## ScB2CO6 (No. 2)
r2SCAN results
density: 2.64 g cm⁻³
energy above the convex hull of competing phases: 134 meV atom⁻¹
E_coh per atom: 6.56 eV per atom

## CoBaIO6 (No. 149)
PBE results
net magnetization: 0.00 μB per atom

## Au4Ho (No. 25)
PBE results
G: 21.1 GPa

## PdRb2Te2 (No. 71)
PBE results
net magnetization: 0.00 μB per atom

## Pd2IBr3 (C2)
HSE06+D3 results
calculated minimum direct energy gap: 1.87 eV
density: 6.11 g cm⁻³
energy above the convex hull of competing phases: 5 meV atom⁻¹

## Cs2HgSn (P1)
r2SCAN results
formation energy per atom: -0.32 eV per atom

## V2Ag2F15 (No. 2)
r²SCAN+U results
calculated band-gap energy: 0.38 eV

## clinopyroxene MnCaGe2O6
r²SCAN+U results
largest atom-resolved magnetic moment: 4.21 Bohr magnetons
volume magnetization μ0M: 0.00 T
ferromagnetic stabilization energy relative to the lowest competing magnetic order: -8 meV per magnetic atom
expt.: ordered moment 4.44 μB (for Mn, 1.4 K, neutron powder diffraction)

## SrZrSe2S (Pnma)
r²SCAN+rVV10 results
formation energy per atom: -1.98 eV per atom

## MnLi2OS (No. 24)
HSE06 results
calculated band-gap energy: 3.15 eV

## ZnCd3Pt (No. 63)
r2SCAN results
mean atomic volume: 22.7 Å3/atom

## CrZrOF5 (P1)
r²SCAN+U results
mean atomic volume: 14.7 Å3/atom

## NbRbO3 (No. 99)
r²SCAN+U results
net magnetization: 0.00 μB per atom

## CsCrCl3 (Pbcn)
r²SCAN+rVV10 results
largest atom-resolved magnetic moment: 3.38 Bohr magnetons
volume magnetization μ0M: 0.00 T
ferromagnetic stabilization energy relative to the lowest competing magnetic order: -54 meV per magnetic atom
expt.: CsCrCl3 (phase not stated): ordered moment 3.2 μB (for Cr, neutron diffraction)

## Ra2BN2H (No. 63)
r²SCANh results
calculated minimum direct energy gap: 2.86 eV
density: 6.46 g cm⁻³
energy above the convex hull of competing phases: 36 meV atom⁻¹

## CuTl2SbSe3 (No. 198)
r²SCAN+rVV10 results
density: 6.92 g cm⁻³
E_coh per atom: 3.12 eV per atom

## Ra2PbO4 (C2/m)
r2SCAN results
mass loss as O2 in the first decomposition step: 2.2 %

## chalcopyrite BeGeN2
HSE06 results
net magnetization: 0.00 μB per atom

## Zn3RuBa2As4 (No. 12)
r2SCAN results
mean atomic volume: 22.6 Å3/atom

## NbAs2 (No. 12)
r²SCAN+rVV10 results
net magnetization: 0.00 μB per atom

## Li8SiO6 (No. 185)
r2SCAN results
formation energy per atom: -2.33 eV per atom

## NiSbO4 (No. 109)
r2SCAN results
density: 6.44 g cm⁻³
energy above the convex hull of competing phases: 29 meV atom⁻¹
E_coh per atom: 4.43 eV per atom
density of states at the Fermi energy: 0.07 per eV per atom

## Li4IrO4 (Pmmm)
HSE06 results
calculated band-gap energy: 1.44 eV

## Cs2RbAsF6 (Fm-3m)
HSE06 results
calculated band-gap energy: 5.74 eV